Calculated properties

InTaO4 (space group Cmmm), +4.5% shear strain between [010] and [100] by r2SCAN (remark: without LO-TO splitting) => maximum zone-center phonon frequency (no LO-TO splitting) 810 cm-1 [experimental value: unstrained InTaO4 (P2/c): highest zone-centre phonon 829 cm⁻¹ (powder, Raman scattering)]
AlIn2As3 (space group P3m1) by PBEsol (remark: without LO-TO splitting) => maximum zone-center phonon frequency (no LO-TO splitting) 349 cm-1
ZnAg2SiSSe3 (space group Cm), (100) plane strained biaxially by -2.4%, remaining dimensions unchanged by r2SCAN (remark: without LO-TO splitting) => maximum zone-center phonon frequency (no LO-TO splitting) 493 cm-1
Li2NaP (space group Fm-3m) by PET-OMat-S (machine-learned potential) (remark: without LO-TO splitting) => maximum zone-center phonon frequency (no LO-TO splitting) 339 cm-1
ordered TlGaSe1.5Te0.5 (space group R3m) by rVV10 (remark: without LO-TO splitting) => maximum zone-center phonon frequency (no LO-TO splitting) 259 cm-1
GeBi2Te4 (space group R-3m) by optPBE-vdW (remark: without LO-TO splitting) => maximum zone-center phonon frequency (no LO-TO splitting) 143 cm-1 [experimental value: highest zone-centre phonon 152 cm⁻¹ (single crystal, 300 K, Raman scattering)]
GeSi5 (space group Imm2), P = 2 GPa by r2SCAN (remark: without LO-TO splitting) => maximum zone-center phonon frequency (no LO-TO splitting) 520 cm-1
In4PdNi3 (space group Im-3m) by HSE06 (remark: without LO-TO splitting) => maximum zone-center phonon frequency (no LO-TO splitting) 205 cm-1
Cs2SeF2Cl4 (space group I4/mmm) by LDA (remark: without LO-TO splitting) => maximum zone-center phonon frequency (no LO-TO splitting) 446 cm-1
TaNb2Hg6In3 (space group Cmmm) by PET-OMAD-S (machine-learned potential) (remark: without LO-TO splitting) => maximum zone-center phonon frequency (no LO-TO splitting) 196 cm-1
Pd2YbSi2 (space group I4/mmm), using the YbNi2Si2 cell parameters by r2SCAN (remark: without LO-TO splitting) => maximum zone-center phonon frequency (no LO-TO splitting) 586 cm-1
Al2Ag2La (space group I4/mmm) by LDA (remark: without LO-TO splitting) => maximum zone-center phonon frequency (no LO-TO splitting) 352 cm-1
Al2GaY (space group P4/mmm) by HSE06 (remark: without LO-TO splitting) => maximum zone-center phonon frequency (no LO-TO splitting) 293 cm-1
MoTa2N3 (space group R32), [0001] axis strained uniaxially by -1% by PET-MAD-S 1.6 (machine-learned potential) (remark: without LO-TO splitting) => maximum zone-center phonon frequency (no LO-TO splitting) 530 cm-1
VTaSi2P2 (space group P4mm), using the TaVSi2As2 cell parameters by HSE06 (remark: without LO-TO splitting) => maximum zone-center phonon frequency (no LO-TO splitting) 454 cm-1
AlTlNAs (space group R3m) by r2SCAN (remark: without LO-TO splitting) => maximum zone-center phonon frequency (no LO-TO splitting) 816 cm-1
ordered Sn0.5Si0.5O2 (space group P-42_1m) by r2SCAN (remark: without LO-TO splitting) => maximum zone-center phonon frequency (no LO-TO splitting) 873 cm-1
GaSr2Si3 (space group Pmm2) by PET-OMAD-S (machine-learned potential) (remark: without LO-TO splitting) => maximum zone-center phonon frequency (no LO-TO splitting) 422 cm-1
PbMo3 (space group Pm-3n) by WC (remark: without LO-TO splitting) => maximum zone-center phonon frequency (no LO-TO splitting) 215 cm-1
ordered Cs1.5Rb0.5NaP (space group P3m1) by r2SCAN (remark: without LO-TO splitting) => maximum zone-center phonon frequency (no LO-TO splitting) 173 cm-1
PbMgCa (space group Pnma) by PBEsol (remark: without LO-TO splitting) => maximum zone-center phonon frequency (no LO-TO splitting) 237 cm-1
ordered Cd0.2Hg0.8S0.2Se0.8 (space group Imm2) by r2SCAN (remark: without LO-TO splitting) => maximum zone-center phonon frequency (no LO-TO splitting) 232 cm-1
NiRh2V (space group P4/mmm), using the TiRh2Ni cell parameters by GAM (remark: without LO-TO splitting) => maximum zone-center phonon frequency (no LO-TO splitting) 244 cm-1
GaNaSi (space group P6_3/mmc) by PET-MAD-S 1.6 (machine-learned potential) (remark: without LO-TO splitting) => maximum zone-center phonon frequency (no LO-TO splitting) 393 cm-1
Ba4Ge3O10 (space group I4/mmm), -0.75% uniaxial strain along [110] by HSE06 (remark: without LO-TO splitting) => maximum zone-center phonon frequency (no LO-TO splitting) 616 cm-1
Zn3Au2Y (space group P6/mmm) by SevenNet-l3i5 (machine-learned potential) (remark: without LO-TO splitting) => maximum zone-center phonon frequency (no LO-TO splitting) 205 cm-1
CuPtLa2 (space group Amm2), -2.4% isotropic strain within the (100) plane by r2SCAN (remark: without LO-TO splitting) => maximum zone-center phonon frequency (no LO-TO splitting) 138 cm-1
ordered Sc0.75Ga0.25N (space group I4/mmm), P = 7.5 GPa by PBEsol (remark: without LO-TO splitting) => maximum zone-center phonon frequency (no LO-TO splitting) 583 cm-1
AgSn4 (space group I4/mmm) by HSE06 (remark: without LO-TO splitting) => maximum zone-center phonon frequency (no LO-TO splitting) 109 cm-1
LiYPtSi (space group F-43m) by PET-OMat-S+D3(BJ) (machine-learned potential) (remark: without LO-TO splitting) => maximum zone-center phonon frequency (no LO-TO splitting) 360 cm-1
In2Al2N2PAs (space group Pmm2), (100) plane strained biaxially by +2%, remaining dimensions unchanged by PBEsol (remark: without LO-TO splitting) => maximum zone-center phonon frequency (no LO-TO splitting) 543 cm-1
Sr2BiSbO6 (space group R-3) by PBEsol (remark: without LO-TO splitting) => maximum zone-center phonon frequency (no LO-TO splitting) 663 cm-1